Calculated properties

| compound | space group | system | theory | atomic volume [Å3/atom] | experiment |
|---|---|---|---|---|---|
| Ta2WGe6 | C222 | - | HSE06 hybrid DFT | 15.6 | - |
| CsSrCO3F | P-6m2 | +0.75% (11-20) biaxial strain | r²SCAN+D3(BJ)-ATM | 17.6 | - |
| Cd5S3Te2 | I-4m2 | -1.5% axial strain in the [001] direction | rev-vdW-DF2 | 29.8 | - |
| Ca3Cu2Zn2P4 | P-3m1 | - | HSE06 hybrid DFT | 18.9 | volume 18.71 Å³/atom (diffraction) |
| PdSi2 | I4/mcm | - | GGA-PBEsol | 14.7 | - |
| V4GaC2P | P-6m2 | - | r²SCAN+D3(BJ)-ATM | 11.3 | - |
| InAl4N5 | I-4 | - | r2SCAN meta-GGA | 11.3 | - |
| WMoPt4 | P4/mmm | +0.8% axial strain in the [001] direction | OFR2 | 15.2 | - |
| BaB2SiO6 | R-3 | - | GGA-PBEsol | 11.0 | - |
| Na2LiInBr2Cl4 | P1 | - | GGA-PBEsol | 26.4 | - |
| Hf3Pt3Ge2C | I-4m2 | - | PET-OMAD-S (machine-learned potential) | 18.0 | - |
| TaPtAl | F-43m | - | SevenNet-0 (machine-learned potential) | 18.6 | - |
| Cd2SeS | P-4m2 | superlattice period 4 + 4 | AM05 | 26.8 | - |
| TiS3 | P21/m | - | r²SCAN+D3(BJ) | 18.4 | volume 18.12 Å³/atom (293 K, diffraction) |
| Ca3In2Al | P4/mmm | - | GGA-PBEsol | 26.4 | - |
| Ca3MgAsSe2Cl | Immm | - | PBE0 | 24.8 | - |
| Cd2ZnS2Se | Imm2 | - | Stillinger-Weber (force field) | 24.1 | - |
| BeZn4Se2Te3 | Cm | at 2 GPa | GGA-PBEsol | 23.6 | - |
| BaSr2CaO4 | Cmmm | - | rigid-ion Morse (force field) | 16.9 | - |
| CaZnAgGa | F-43m | - | r2SCAN meta-GGA | 19.3 | - |
| MgCu | Cmcm | - | DFT-LDA | 15.1 | - |
| RuSi (ruthenium monosilicide) | P2_1/c | - | MS1 | 12.8 | - |
| HfMnGe | P-62m | - | PET-OMat-S (machine-learned potential) | 15.9 | - |
| Al5PBi2Sb2 | R3m | +1.6% (0001) biaxial strain | HISS | 28.8 | - |